{"formula": "hexagonal GeO2", "xc": "PET-MAD-S 1.6 (machine-learned potential)", "shear modulus (Hill average) [GPa]": 26.21, "Young's modulus (Hill average) [GPa]": 64.19, "elastic constant C11 [GPa]": 58.18, "elastic constant C12 [GPa]": 22.44, "elastic constant C13 [GPa]": 23.65, "elastic constant C33 [GPa]": 106.1, "observed": "C11 = 64 GPa (single crystal, Brillouin scattering), C12 = 25.1 GPa (single crystal, Brillouin scattering), C13 = 32 GPa (single crystal, Brillouin scattering), C33 = 118 GPa (single crystal, Brillouin scattering); GeO2 (amorphous, vitreous): Young's modulus = 43.3 GPa (298 K); GeO2 (tetragonal, P42/mnm): shear modulus = 150 GPa"}